* GaAl$_2$InAs$_2$Sb$_2$ (Pm), -0.75% biaxial strain in the (010) plane: DFT-PBEsol energy relative to the unstrained cell 1.085 meV/atom, mean in-plane stress, positive in tension -0.860 GPa
* GaAgZr$_4$ (I422): DFT-HSE06 formation energy -0.21 eV per atom
* C40 titanium disilicide: DFT-PBEsol volume 13.8 Å³ per atom; vs measured: TiSi2 (Fddd): volume = 14.14 Å³/atom (diffraction)
* Mg$_4$As$_2$O (I4/mmm): DFT-PBEsol shear modulus (Hill average) 48.67 GPa, Young's modulus (Hill average) 121.4 GPa, elastic constant C11 156.2 GPa, elastic constant C12 28.37 GPa, elastic constant C13 52.50 GPa
* PdCa$_2$Si (Amm2): DFT-r2SCAN volume 24.8 Å³ per atom
* CV$_2$ (P$\bar{3}$m1), +1.8% shear strain between [0001] and [1-100]: DFT-r2SCAN (remark: without LO-TO splitting) highest zone-center phonon 686 cm⁻¹
* PtSe$_6$Br$_2$ (P$\bar{1}$): rVV10 formation energy -0.19 eV per atom
* HfZrSe3Te (P3m1): rVV10 volume 27.2 Å³ per atom
* Cs2MoOBr5 (I4mm), +1.5% biaxial strain in the (001) plane: DFT-HSE06 volume 36.8 Å³ per atom
* PtK$_2$As$_2$ (Cmcm): optPBE-vdW volume 28.7 Å³ per atom
* V$_2$HfBaO$_8$ (P$\bar{3}$m1): DFT-PBEsol (remark: without LO-TO splitting) highest zone-center phonon 982 cm⁻¹
* AlGaCaS$_4$ (P4/nbm): PET-MAD-S 1.6 (machine-learned potential) shear modulus (Hill average) 24.06 GPa, Young's modulus (Hill average) 60.55 GPa, elastic constant C11 61.14 GPa, elastic constant C12 30.14 GPa, elastic constant C13 18.84 GPa, elastic constant C33 129.4 GPa
* chalcopyrite zinc germanium arsenide (I$\bar{4}$2d), -1% uniaxial strain along [100]: DD-r2SCANH theoretical smallest direct gap 0.937 eV; vs measured: unstrained ZnGeAs2 (I-42d): band gap = 1.15 eV
* Al$_2$In$_2$P$_3$As (P$\bar{4}$m2), -1.5% uniaxial strain along [110]: GFN1-xTB (tight binding) volume 23.9 Å³ per atom
* BiKSTe (R3m): DFT-PBEsol long-wavelength refractive index (mean over directions) 3.158
* GaAlPBi (P$\bar{4}$m2): DFT-PBEsol (remark: without LO-TO splitting) highest zone-center phonon 373 cm⁻¹